Simulation summary

We ran r²SCAN on Cs2KMoBr6 (space group Fm-3m, #225) (keeping the Cs2KMoCl6 lattice) (remark: without LO-TO splitting) and found that its highest zone-center phonon frequency is 270 cm-1. When GaAlTeS2 (space group Cmc21, #36) is calculated with r2SCAN+D3(BJ) (remark: doubtful), the mean electron effective mass is 0.33 m_e. When PCl3 (space group P-1) is calculated with r2SCAN+D3(BJ) (remark: doubtful), the hole mass (harmonic mean over directions) is 1.804 m_e. When Ga3Al2AsSb4 (space group Imm2, #44) ([010] axis strained by +1.5%, remaining dimensions unchanged) is calculated with GGA-PBEsol, the energy relative to the unstrained cell is 1.939 meV/atom and the uniaxial stress, positive in tension is 1.486 GPa. We ran GGA-PBEsol on ZrRhPtIn (space group I-4m2, #119) and found that its bulk modulus is 186 GPa. When AgBiF4 (space group I41/amd, #141) ((001) biaxial strain, ε∥ = +2.4%, ε⊥ = 0) is calculated with PET-MAD-S 1.6 (machine-learned potential), the energy relative to the unstrained cell is 9.135 meV/atom and the mean in-plane stress, positive in tension is 3.823 GPa. When WVC2 (space group Pmm2, #25) is calculated with HSE, the lowest optical phonon at the zone centre (negative if imaginary) is 193.8 cm⁻¹. When Sc6Bi2SbS3 (space group C2/m) is calculated with DFT-LDA (remark: doubtful: it includes the strain energy of another functional's geometry), the formation energy is -1.4 eV/atom. When CaBr4 (space group P-1, #2) is calculated with r²SCAN, the static dielectric constant is 11. When Zr3S5Te (space group P3m1, #156) (6 GPa) is calculated with r2SCAN+D3(BJ), the volume is 21 Å³/atom. We ran GGA-PBEsol on Pt2AgZn (space group Pmm2, #25) and found that its bulk modulus is 189 GPa. When BCl (space group P42/nmc, #137) (1.5 GPa) is calculated with PET-OMat-S+D3(BJ) (machine-learned potential), the volume is 19 Å³/atom. As measured, BCl (P42/nmc) at ambient pressure has a volume of 22.29 Å³/atom (diffraction). We ran r2SCAN+rVV10+SOC on Pt3Se4TeS (space group Cm, #8) and found that its volume is 22 Å³/atom. We ran r2SCAN+SOC on Hf2TiN (space group Immm) and found that its volume is 16 Å³/atom. We ran GGA-PBEsol on Ag2LaYSe4 (space group P2/m, #10) (keeping the Na2LaYSe4 lattice) and found that its lowest optical phonon at the zone centre (negative if imaginary) is -42.80 cm⁻¹, its mean electronic relative permittivity is 8.926 and its long-wavelength refractive index (mean over directions) is 2.988. When K2BaSrI6 (space group R3) (-1.5% biaxial strain in the (0001) plane, other dimensions held) is calculated with GGA-PBEsol, the energy relative to the unstrained cell is 2.293 meV/atom and the mean in-plane stress, positive in tension is -0.522 GPa.